First-principles data

Crystal & Space group & System & Functional & Remark & Result & observed \\
\hline
cubic Cu8Pd12V3P6 & Fm-3m & - & DFT-PBE & - & formation enthalpy -0.15 eV atom⁻¹ & - \\
w-BN & P63mc & -3% biaxial strain in the (10-10) plane, other dimensions held & non-SCC DFTB (tight binding) & without LO-TO splitting & highest Γ-point phonon frequency 1048 cm^-1 & unstrained BN (hexagonal layered (h-BN), P63/mmc): highest zone-centre phonon 1365 cm⁻¹ (powder, Raman spectroscopy) \\
cubic In2Ag & Fm-3m & - & AM05 & - & DOS near EF (about ±0.2 eV) 0.357 states/eV per atom; average band velocity magnitude at EF 12.68 10⁵ m/s & - \\
CsCl-type RuSi & - & under 6 GPa & DFT-PBE & - & V/N 12.4 Å3/atom & - \\
orthorhombic FeLi2KO3 & Cmcm & - & PBE+U & - & calculated gap between occupied and unoccupied bands at the sampled k-points (may overestimate the band gap, reported as 0 below 0.1 eV) 3.09 eV & - \\
cubic CoMo2 & Fm-3m & under 2.5 GPa & DFT (LDA) & not the ground state & DOS near EF (about ±0.2 eV) 1.356 states/eV per atom; average band velocity magnitude at EF 3.266 10⁵ m/s & - \\
tetragonal RhRe & P4/mmm & uniaxially strained by +2% along [110] & vdW-DF-C09 & - & calculated electronic band gap 0.00 eV & - \\
BaMnWHfO6 & F-43m & - & CHGNet 0.3.0 (machine-learned potential) & without LO-TO splitting & highest Γ-point phonon frequency 609 cm^-1 & - \\
trigonal Sn3Si3CGe5 & P3m1 & - & DFT (LDA) & - & V/N 22.1 Å3/atom & - \\
Ni2InSn & Fm-3m & - & MACE-MPA-0 (machine-learned potential) & without LO-TO splitting & highest Γ-point phonon frequency 146 cm^-1 & - \\
MgZnO2 & R3m & -2% biaxial strain in the (10-10) plane & DFT-PBE & - & V/N 12.0 Å3/atom & - \\
trigonal Mg2BaSb2 & P-3m1 & - & DFT-r2SCAN & - & V/N 32.7 Å3/atom & volume 31.92 Å³/atom (diffraction) \\
monoclinic W3Ta2 & C2/m & - & DFT-PBEsol & - & mass density 18.55 g/cm³; ⟨dNN⟩ 2.728 Å; lattice constant a 13.15 Å; b-axis lattice constant 4.517 Å; c lattice constant 2.779 Å; lattice angle β of the conventional cell 97.82 deg & - \\
Nb2C & Pnma & +1.6% uniaxial strain along [010] & DFT-PBE & - & calculated electronic band gap 0.00 eV & unstrained NbC0.5 (alloy, orthorhombic): band gap 0 eV (a metal, no gap) \\
orthorhombic Mo2TaTi & Pmmm & - & DFT (LDA) & - & V/N 15.5 Å3/atom & - \\
ScInN2 & R-3m & - & MACE-MPA-0 (machine-learned potential) & - & lowest zone-center optical phonon frequency (negative if imaginary) 93.11 cm^-1 & - \\
hexagonal ReSSe & P63mc & - & r2SCAN+rVV10 & - & DOS near EF (about ±0.2 eV) 0.702 states/eV per atom & - \\
BeAl & P-6m2 & at 2 GPa & DFT-PBE & - & V/N 12.6 Å3/atom & - \\
monoclinic Sn4Ge2Se3Te3 & P2/m & under 2 GPa & PET-MAD-S 1.6 (machine-learned potential) & - & V/N 27.1 Å3/atom & - \\
GaAl4N5 & R3m & - & DFT-PBEsol & - & mh* (harmonic average over directions) 0.682 m₀; shear modulus (VRH average) 115.6 GPa; Hill-averaged Young's modulus 290.4 GPa; elastic stiffness constant C11 392.3 GPa; elastic stiffness constant C12 119.8 GPa & - \\
sphalerite (ZnS) & - & - & PBEsol+U & - & calculated lowest direct band-gap energy E_dir 2.197 eV & band gap 3.7 eV (zinc blende) \\
Sr6SnPbO2 & Fm-3m & - & SevenNet-0 (machine-learned potential) & - & bulk modulus B0 43 GPa & - \\
orthorhombic KCO2 & Pbam & under +3% shear between [010] and [001] & revPBE & - & calculated electronic band gap 2.83 eV & - \\
SbTaF8 & Cmmm & - & PET-MAD-S 1.6+D3(BJ) (machine-learned potential) & without LO-TO splitting & highest Γ-point phonon frequency 699 cm^-1 & - \\